First-principles data

HSE06 run on AgCo4Sn (F-43m) finished: density of states within about 0.2 eV of the Fermi level = 0.565 states/eV per atom, spin polarisation near the Fermi level = -44.48 %, largest spin moment on one atom = 2.151 μB
PET-OMAD-S (machine-learned potential) run on W3GeO8 (Immm) finished: volume = 10.7 Å³/atom
BEEF-vdW run on W2NbRu2Cu (P4mm) finished: density of states within about 0.2 eV of the Fermi level = 1.024 states/eV per atom
r2SCAN run on Sr2MgCu (P4mm), on the lattice of Sr2MgAg finished: computed band gap = 0.00 eV
GAM run on CsKCd2Cl4Br2 (I4/mmm) finished: computed band gap = 1.65 eV
PET-OMAD-S (machine-learned potential) run on HfRuIrAl (F-43m) (remark: without LO-TO splitting) finished: highest zone-center phonon frequency = 286 cm-1
PBEsol run on rhombohedral LaCuO3, -1.2% uniaxial strain along [0001] finished: volume = 11.2 Å³/atom; vs experiment: unstrained LaCuO3 (R-3c): volume 11.54 Å³/atom (diffraction)
DD-RSH-CAM run on PbHg2MgS4 (I-4) finished: computed band gap = 2.27 eV